Task: estimate the r²SCAN result for tetragonal Mn3FeAl4 (P4/mmm).
Answer: bulk modulus 105 GPa

Q: What does r²SCAN+rVV10 give for Na2SrMgBi2 (Pmc21)?
A: The bulk modulus is 29 GPa.

Q: What does r²SCAN+U give for inverse spinel Co2TiO4 (Imma)?
A: The bulk modulus is 175 GPa.
In the lab, Co2TiO4 (alloy, Fd-3m) shows a bulk modulus of 175 GPa (high-pressure XRD).

Q: What does r²SCAN give for rhombohedral KIO3?
A: The bulk modulus is 26 GPa.